{"compound": "B5N4P", "space_group": "I-4", "method": "r2SCAN", "atomic volume [Å^3/atom]": 7.0}
{"compound": "SnGeO3", "space_group": "P2_1/c", "method": "r2SCAN+rVV10", "average layer-to-layer distance [Å]": 6.659}
{"compound": "CrIr2Rh", "space_group": "I-4m2", "system": "(100) slab, 5.6 Å thick film", "method": "r2SCAN+rVV10", "remark": "doubtful: it includes the strain energy of another functional's geometry", "surface energy per unit area [J/m^2]": 3.15}
{"compound": "MgPb4S5", "space_group": "Immm", "system": "neutral missing S atom (V_S) (site 3 of 3), 30-atom simulation cell, with respect to the elemental phases", "method": "HSE06", "remark": "doubtful: it includes the strain energy of another functional's geometry", "defect formation energy [eV]": 2.13}
{"compound": "RhTaO4", "space_group": "P2/c", "method": "HSE06", "calculated maximum gap around the Fermi energy [eV]": 2.294, "calculated electronic gap between occupied and empty levels [eV]": 2.294}
{"compound": "Mg2YIn3", "space_group": "Cmmm", "method": "PBEsol", "ΔHf [eV atom⁻¹]": -0.34}
{"compound": "Zr4Ni7Ge6", "space_group": "Im-3m", "system": "neutral Zr on the Ni site (Zr_Ni) (4-fold site), 34-atom simulation cell, with respect to the elemental phases", "method": "HSE06", "remark": "doubtful: it includes the strain energy of another functional's geometry", "defect formation energy [eV]": 1.97}
{"compound": "TaSn2SSe5", "space_group": "P3m1", "system": "neutral missing Se atom (V_Se) (site 4 of 5), 36-atom simulation cell, with respect to the elemental phases", "method": "r2SCAN+rVV10", "defect formation energy [eV]": 1.62}
{"compound": "ZnCd5Se3TeS2", "space_group": "Pm", "method": "Stillinger-Weber (force field)", "polycrystalline transverse sound velocity [km/s]": 2.397, "θD from the mean sound velocity [K]": 265.4}
{"compound": "TaRh2", "space_group": "Cmmm", "system": "(100) surface, 5.8 Å film", "method": "LDA", "workfunction [eV]": 4.65}
{"compound": "Sr2Cu4GeAs3", "space_group": "P-4m2", "system": "neutral missing As atom (V_As) (5-fold site), 30-atom host supercell", "method": "PBEsol", "DOS within ~0.4 eV of EF [states/eV per atom]": 0.351}
{"compound": "2H-TaSe2", "space_group": "P63/mmc", "system": "Hf substituting for Ta, 1 in 8", "method": "vdW-DF-C09", "remark": "doubtful: the cells may differ in a second way, such as a distortion that only some of them made, so their differences needn't come from the stated change", "DOS within ~0.4 eV of EF [states/eV per atom]": 0.614}
{"compound": "Ru2Al3", "space_group": "I4/mmm", "system": "Pt substitutional on Al (Pt_Al) (next to 6 Al and 8 Ru), 1 in every 15 substituted", "method": "PBEsol+DMFT", "long-time d-shell moment in the paramagnet (maximum over sites) [μB]": 0.035, "max. instantaneous d moment [μB]": 1.397}
{"compound": "SrLaIn", "space_group": "P63/mmc", "method": "PET-MAD-S 1.6 (machine-learned potential)", "lowest optical-branch frequency at the BZ center (negative for an imaginary mode) [1/cm]": 66.57}
{"compound": "HfSTe", "space_group": "P3m1", "system": "sheet, 1 layer", "method": "r2SCAN", "electron affinity (EA) [eV]": 4.60}
{"compound": "Ti6CoS2", "space_group": "P-62m", "system": "(10-10) slab, 17.3 Å thick film", "method": "r2SCAN", "remark": "doubtful", "surface energy per unit area [J/m^2]": 1.38}
{"compound": "lithium hafnium chloride (Li2HfCl6)", "system": "S substitutional on Cl (S_Cl) in a sheet, 1 in every 24 substituted", "method": "HSE12s", "calculated maximum gap around the Fermi energy [eV]": 2.467, "calculated electronic gap between occupied and empty levels [eV]": 1.967, "cell spin magnetic moment [μB]": 1, "maximum spin magnetic moment on a single atom [μB]": 0.671}
{"compound": "Sr3Cr2O8", "space_group": "C2", "method": "PBEsol", "DOS within ~0.4 eV of EF [states/eV per atom]": 0.382, "spin polarization near EF [%]": 97.91, "maximum spin magnetic moment on a single atom [μB]": 0.766}
{"compound": "CaTlI3", "space_group": "P2_1/m", "system": "isolated sheet, 2-layer-thick film", "method": "vdW-DF-cx", "ionization energy [eV]": 5.75}
{"compound": "ScPtAgZn", "system": "film with its surfaces parallel to the (110) planes, ≈9 Å thick, Ag → Au substitution at the outermost Ag sites", "method": "r2SCAN", "calculated bandgap energy [eV]": 0.00}
{"compound": "Li2PdTeO6", "space_group": "R3", "system": "Sb substitutional on Te (Sb_Te), 1 in every 4 substituted", "method": "r2SCAN", "cell spin magnetic moment [μB]": 1, "maximum spin magnetic moment on a single atom [μB]": 0.112}
{"compound": "Sc6MgZnO2", "space_group": "Fm-3m", "method": "r2SCAN+D3(BJ)", "atomic volume [Å^3/atom]": 16.9}
{"compound": "potassium ferrite (KFeO2)", "space_group": "I-42d", "method": "r2SCAN+rVV10", "maximum spin magnetic moment on a single atom [μB]": 3.637, "experiment": "KFeO2 (Pbca): ordered moment 3.91 μB (for Fe)"}
{"compound": "TiW7", "space_group": "Im-3m", "system": "Zr substituting for Ti, 1 in 4", "method": "HSE06", "substitutional energy [eV]": 0.95}
{"compound": "Bi3Te2Se2", "space_group": "C2/m", "method": "LDA", "remark": "doubtful: it includes the strain energy of another functional's geometry", "ΔHf [eV atom⁻¹]": -0.23}
{"compound": "Ta2SnSe4", "space_group": "Imm2", "method": "SevenNet-l3i5 (machine-learned potential)", "atomic volume [Å^3/atom]": 24.5}
{"compound": "BaTi4S8", "space_group": "R-3m", "system": "neutral O interstitial, 26-atom cell, from the pure elements", "method": "PBEsol", "defect formation energy [eV]": -0.88}
{"compound": "FePt4Pd4", "space_group": "I4/mmm", "system": "neutral interstitial C atom (C_i), 27-atom host supercell", "method": "MS1", "remark": "doubtful", "cell spin magnetic moment [μB]": 16.74}
{"compound": "3R-copper aluminum oxide", "system": "Fe substitutional on Al (Fe_Al), 1 in every 16 substituted", "method": "DD-r2SCANH", "calculated electronic gap between occupied and empty levels [eV]": 2.726, "cell spin magnetic moment [μB]": 5, "maximum spin magnetic moment on a single atom [μB]": 4.170}
{"compound": "Zr3RuZn2", "space_group": "P-3m1", "method": "PBEsol", "compression modulus [GPa]": 140}
{"compound": "TaSn2", "space_group": "P6222", "system": "(11-20) surface, 6.2 Å film", "method": "HSE06", "DOS within ~0.2 eV of EF [states/eV per atom]": 0.676}
{"compound": "La5CS4", "system": "film with its surfaces parallel to the (110) planes, ≈13-Å-thick layer, film plane {210} in the underlying cubic frame", "method": "vdW-DF2", "workfunction [eV]": 2.82}